First-principles data

Task: estimate the DFT-PBEsol result for BaSrZrTiO6 in I-4, No. 82.
Answer: mean atomic volume 13.2 Å³/atom

Task: estimate the DFT-PBE result for InGa3O6 in Cm.
Answer: lattice parameter a 12.80 Å, b-axis length 3.173 Å, lattice constant c 6.004 Å, density ρ 5.869 g/cc, avg. NN distance rNN 1.908 Å and conventional unit cell angle β 102.9 deg

Q: What does PET-OMAD-S (machine-learned potential) give for NaZn2 in P6/mmm, No. 191 (remark: without LO-TO splitting)?
A: The highest-frequency Γ mode without LO–TO splitting is 194 cm^-1.

Q: What does LAK give for FePtNi2 in Pmm2 (+1.5% uniaxial strain along [100], other dimensions held)?
A: The magnetization M is 1.34 μB per atom.

Q: What does PBE+SOC give for a nanosheet of silicon(IV) sulfide (SiS2) (on the lattice of GeS2)?
A: The CBM effective mass is 0.31 m_e.

Q: What does rev-vdW-DF2 give for Ge2SSe in Pmn21, No. 31?
A: The CBM effective mass is 0.29 m_e.

Task: estimate the PET-OMAD-S (machine-learned potential) result for HfWCSi in R3m, No. 160 (-1% biaxial strain in the (0001) plane).
Answer: mean atomic volume 13.8 Å³/atom

Task: estimate the DFT-PBE result for AlAg in C2/m.
Answer: density ρ 6.589 g/cc, avg. NN distance rNN 2.783 Å, lattice parameter a 9.734 Å, b-axis length 2.941 Å, lattice constant c 4.787 Å and conventional unit cell angle β 97.25 deg

Task: estimate the DFT-PBE result for ScNbSe3 in R-3, No. 148 (on the lattice of ScNbTe3) (remark: doubtful).
Answer: mean density of states in a window of roughly ±0.2 eV centred on EF 0.796 states/eV per atom

Q: What does SevenNet-0 (machine-learned potential) give for In2GaPAs2 in Imm2, No. 44?
A: The formation enthalpy is -0.26 eV per atom.

Q: What does DFT-PBEsol give for NiCu3 in C2/m, No. 12 (+0.75% biaxial strain in the (001) plane)?
A: The lattice parameter a is 8.349 Å, the b-axis length is 2.525 Å, the lattice constant c is 4.294 Å, the density ρ is 9.316 g/cc, the avg. NN distance rNN is 2.483 Å and the shortest Cu nearest-neighbour distance is 2.476 Å.

Q: What does SevenNet-0 (machine-learned potential) give for half-Heusler HfNiSi?
A: The mean atomic volume is 16.3 Å³/atom.

Task: estimate the DFT (LDA) result for NaCl-type aluminium arsenide.
Answer: mean atomic volume 17.7 Å³/atom
Experimentally, AlAs (F-43m) has a volume of 22.67 Å³/atom (diffraction).

Q: What does DFT-PBEsol give for Co3Pd2Ge2Si3 in Cmmm (at 4 GPa)?
A: The distance from Ge to its farthest first-shell neighbor is 2.628 Å and the ΔV/V is -4.216 %.

Task: estimate the DFT-PBEsol result for Fe2PtNi in Pmmm, No. 47.
Answer: formation enthalpy -0.12 eV per atom

Task: estimate the PET-OMat-S (machine-learned potential) result for MgNiTi4O8 in F-43m.
Answer: VRH shear modulus G 55.09 GPa, aggregate Young's modulus Y (VRH) 147.5 GPa, single-crystal elastic constant C11 197.6 GPa, single-crystal elastic constant C12 130.1 GPa, single-crystal elastic constant C44 76.49 GPa and polycrystalline Poisson's ratio ν (Hill average) 0.339